First-principles data

Formula, Symmetry, System, Method, Remark, Result, experiment
TaPb2ScO6, Pmm2, "+2% strain along the [001] axis, no transverse cell relaxation", HSEsol, -, theoretical band gap 3.61 eV, -
MnCo2B, Pnma, -, MACE-MPA-0 (machine-learned potential), -, volume 9.6 Å³/atom, -
MoFe2, P6_3/mmc, +1% equibiaxial strain in (10-10), PET-OMat-S (machine-learned potential), -, "energy relative to the unstrained cell 2.483 meV/atom; mean in-plane stress, positive in tension 3.204 GPa", -
BiSbO2Te2, Cmmm, at 3 GPa, optB88-vdW, -, volume 24.3 Å³/atom, -
face-centered cubic Ag, -, -, SevenNet-0 (machine-learned potential), -, volume 18.1 Å³/atom, volume 17.06 Å³/atom (diffraction)
In2Ga3As5, C2, -, DFT (PBE), -, theoretical band gap 0.00 eV, "Ga0.6In0.4As (alloy, F-43m): band gap 0.9 eV (polycrystal, direct, n-type, extrapolated to 0 K, optical absorption)"
LuLaO3, P3m1, -, DFT (PBEsol), -, volume 14.1 Å³/atom, -
HfSn3O8, Pmmm, -, DFT (PBEsol), -, formation energy -2.01 eV/atom, -
Ta4VN5, P-6m2, +1.6% biaxial strain in the (0001) plane, r2SCAN meta-GGA, -, strain normal to the (0001) plane -0.513 %, -
IrLaGe3, I4mm, -, PET-MAD-S 1.6 (machine-learned potential), -, volume 19.9 Å³/atom, -
Zn7S2Se5, R3m, +2.25% uniaxial strain parallel to [0001], Stillinger-Weber (force field), -, volume 22.1 Å³/atom, -
ordered GaP0.25As0.75, Amm2, +1.5% equibiaxial strain in (001), r2SCAN meta-GGA, -, lattice constant a 4.030 Å; lattice constant b 8.057 Å; lattice constant c 11.07 Å; density 4.939 g/cm³; mean distance to the nearest neighbour 2.423 Å; shortest distance from P to its first shell of neighbours 2.397 Å, -
FeMnMg3O5, Cm, -, r2SCAN meta-GGA, -, largest spin moment on one atom 4.460 μB, -
SnSeO5, Pnma, -, SevenNet-l3i5 (machine-learned potential), -, volume 16.9 Å³/atom, -
α-quartz GeO2, P3_121, -, PBE+D3(BJ), -, bulk modulus 44 GPa, "bulk modulus 39.1 GPa (quartz structure, isothermal, neutron diffraction compression)"
TiCdCl6, -, two-dimensional crystal, HSE06 hybrid DFT, -, electron affinity 5.36 eV, -
B2NP, R3m, -, LAK, -, hole mass (harmonic mean over directions) 0.280 m_e, -
ZrGeO4, I-4m2, "(110)-plane biaxial strain: +4.5%, cell clamped out of plane", rigid-ion Morse (force field), doubtful: it relaxed to a cell whose proportions differ from the given one's by over 8%, "energy relative to the unstrained cell 64.94 meV/atom; mean in-plane stress, positive in tension 17.05 GPa", -
V3Ag2S6Te, P-62m, +1.2% uniaxial strain parallel to [1-100], MS2, -, density of states within about 0.4 eV of the Fermi level 0.455 states/eV per atom, -
ordered Ga0.5Al0.5N, R-3m, under an applied pressure of 3 GPa, HSE06@PBE, -, theoretical smallest direct gap 4.288 eV, -
Re2Si, I4/mmm, -, PET-OMAD-S (machine-learned potential), -, lowest optical phonon at the zone centre (negative if imaginary) 167.4 cm⁻¹, -
α-MoB2, P6/mmm, -3% biaxial strain in the (0001) plane, r2SCAN meta-GGA, -, volume 8.5 Å³/atom, unstrained MoB2 (P6/mmm): volume 8.36 Å³/atom (diffraction)
NbTiN2, C2/m, -, DFT-LDA, -, shortest distance from Nb to another atom 2.146 Å, -
rock-salt RbBr, -, +3% equibiaxial strain in (110), DFT (PBE), -, static dielectric constant 6.4, "unstrained RbBr (rock salt, Fm-3m): static permittivity 5"
ordered W0.5Mo0.5N, Pnnm, -, PET-MAD-S 1.6 (machine-learned potential), "doubtful: the cells may differ in a second way, such as a distortion that only some of them made, so their differences needn't come from the stated change", volume 10.0 Å³/atom, -
TaTiGe4, F222, +1% equibiaxial strain in (100), MACE-MPA-0 (machine-learned potential), -, volume 16.4 Å³/atom, -
AsPN2Cl4, Cm, -, HSE06@PBE, -, theoretical band gap 4.32 eV, -
V2Ti4MoN7, R3m, -, DFT (PBE), -, density 6.150 g/cm³; mean distance to the nearest neighbour 2.095 Å; lattice constant a 2.973 Å; lattice constant c 51.57 Å; mean distance from the Mo site to its 6 nearest neighbours 2.184 Å, -
AlGaSe3, Imma, at the lattice parameters of GaAlS3, optB88-vdW, -, density of states within about 0.2 eV of the Fermi level 0.166 states/eV per atom, -
Zn4SiGe3N8, P1, -1.2% uniaxial strain parallel to [010], PET-OMAD-S (machine-learned potential), -, "energy relative to the unstrained cell 0.939 meV/atom; uniaxial stress, positive in tension -2.119 GPa", -
MoWSe3Te, P3m1, "-2.4% strain along the [0001] axis, no transverse cell relaxation", PBE+D3(BJ), -, mean distance to the nearest neighbour 2.562 Å; shortest distance from Mo to its first shell of neighbours 2.523 Å; longest distance from Mo to its first shell of neighbours 2.697 Å, -
ZnLiPO4, I-4, +1% uniaxial strain parallel to [001], DFT (PBE), -, theoretical smallest direct gap 5.174 eV, -